Computed values

With GGA-PBEsol, we obtain for TiTaMoIr in F-43m, No. 216 (remark: without LO-TO splitting) a maximum zone-center phonon frequency (no LO-TO splitting) of 249 1/cm.
With HSE06+D3(BJ), we obtain for C6H8N3O5Re in P-1 an incompressibility of 12 GPa.
With DFT-LDA, we obtain for TiGe2 in I4/mmm, No. 139 an electronic density of states near the Fermi level (within about 0.2 eV) of 0.895 states/eV per atom and a Fermi-surface average of vF of 4.316 10⁵ m/s.
Calculations on In5Al3As5Sb3 in R3m, No. 160 with PET-OMAD-S (machine-learned potential) (remark: without LO-TO splitting) yield a maximum zone-center phonon frequency (no LO-TO splitting) of 347 1/cm.
Calculations on AlHf2NbO8 in I-4m2 with HSE yield a volume per atom of 11.9 Å³ per atom.
With GGA-PBEsol, we obtain for MnCu2B4 in Immm, No. 71 a volume per atom of 8.2 Å³ per atom.
With GGA-PBEsol, we obtain for a free-standing 2D crystal of TaReS2Se2 (remark: doubtful) an electron affinity of 4.56 eV.
Calculations on W2Mo2CrC5 in Pm, No. 6 (Amm2 order with 25% unlike pairs) with mBEEF yield an electronic density of states near the Fermi level (within about 0.4 eV) of 0.229 states/eV per atom.
Calculations on Fe2Co in P-3m1 with r²SCAN yield a magnetic moment of 2.45 μB per atom.
Calculations on In2Sn5 in R-3m with r²SCAN yield a volume per atom of 27.3 Å³ per atom.
With PBEsol+DMFT, we obtain for Mo3VSe4Te4 in Pm a largest screened d-shell local moment in the paramagnetic phase of 0.446 Bohr magnetons, an instantaneous d-shell moment (maximum over sites) of 1.902 Bohr magnetons and a ratio of the quasiparticle effective mass to the band mass of 1.288.
Calculations on Sc2AuAl in P4/mmm, No. 123 with r²SCAN yield a volume per atom of 19.5 Å³ per atom.
With B1WC, we obtain for SrAsH in R3m, No. 160 (+0.75% biaxial strain in the (0001) plane) a threshold energy for strong absorption (10 per micrometer) of 2.698 eV, a reflectivity at 589 nm of 21.79 %, an index of refraction n for 589 nm light of 2.751, an absorption index k at 589 nm of 0.000, an index of refraction n for 193 nm light of 2.351 and an absorption index k at 193 nm of 1.527.
With r²SCAN, we obtain for YSc2Hf3N6 in C2/m, No. 12 (+3% biaxial strain in the (010) plane, other dimensions held) an electronic density of states near the Fermi level (within about 0.4 eV) of 0.252 states/eV per atom, a total energy per atom referenced to zero strain of 35.68 meV/atom and an average in-plane stress (tensile positive) of 15.22 GPa.
Calculations on Ti2WAl in P4/mmm with r²SCAN yield a heat of formation of -0.30 eV atom⁻¹.
Calculations on Ba2WO5 in Pnma (+2.25% shear strain between [001] and [100]) with CAM-B3LYP yield a theoretical lowest direct bandgap of 7.529 eV. Experiment gives unstrained Ba2WO5 (Pnma) a band gap of 3.9 eV (powder, UV-vis diffuse reflectance).